Simulation summary

| crystal | space group | experimental value | method | remark | isotropic aggregate V_P [km/s] | aggregate shear-wave velocity V_S [km/s] | Debye temperature from elastic constants [K] |
|---|---|---|---|---|---|---|---|
| rock-salt InSe | Fm-3m | InSe (hexagonal): Debye temperature = 190 K | MACE-MPA-0 (machine-learned potential) | - | 3.038 | 1.633 | 182.1 |
| HfNiSi | F4̄3m | - | PET-OMat-S (machine-learned potential) | - | 5.576 | 3.205 | 420.6 |
| InGaS3 | R3c | - | r²SCAN | - | 4.894 | 2.196 | 270.8 |
| B1 potassium hydride | - | - | GGA-PBE | - | 4.449 | 2.731 | 316.9 |
| magnesium silicide | Fm3̄m | Debye temperature = 398 K | DFT-LDA | - | 7.851 | 4.916 | 585.9 |
| ordered Mg₀.₅Zn₀.₅Al₂Se₄ | F4̄3m | - | GGA-PBEsol | - | 4.952 | 2.606 | 311.8 |
| MgO | Fm-3m | longitudinal speed of sound = 9.707 km/s (rock salt, 300 K, Hill average from single-crystal constants, ultrasonic pulse), transverse speed of sound = 6.014 km/s (rock salt, 300 K, Hill average of single-crystal constants, ultrasonic pulse), Debye temperature = 940 K | GGA-PBEsol | - | 9.611 | 5.964 | 930.0 |
| In5GaAs2P4 | P1 | - | PET-OMat-S (machine-learned potential) | - | 4.518 | 2.548 | 283.3 |
| B₆P₄SbAs | C222 | - | GFN1-xTB (tight binding) | - | 8.708 | 5.414 | 758.7 |
| In2GaAl3P6 | P31m | - | MACE-MPA-0 (machine-learned potential) | - | 6.253 | 3.339 | 392.4 |
| Ba₂ZnTeO₆ | Fm3̄m | - | MACE-MPA-0 (machine-learned potential) | - | 4.846 | 2.514 | 345.6 |
| TaMnIrAl | F4̄3m | - | DFT-LDA | - | 5.654 | 3.068 | 426.4 |
| cobalt | Fm3̄m | Debye temperature = 410 K (cubic); Co (P63/mmc): transverse speed of sound = 3.04 km/s (polycrystal); Co (hcp, P63/mmc): longitudinal speed of sound = 5798 m/s (polycrystal) | MEAM (force field) | - | 5.946 | 3.162 | 472.1 |
| ordered CuI₀.₇₅Br₀.₂₅ | P4̄3m | - | GFN1-xTB (tight binding) | - | 3.792 | 1.785 | 195.9 |
| cubic gallium antimonide | - | longitudinal speed of sound = 4.26 km/s (298 K), transverse speed of sound = 2.52 km/s, Debye temperature = 266 K (zincblende, 300 K) | GGA-PBEsol | doubtful: the smearing may have much effect on the result | 3.917 | 2.282 | 246.7 |
| Na3SbSe3S | R3m | - | GGA-PBE | - | 2.694 | 1.309 | 146.8 |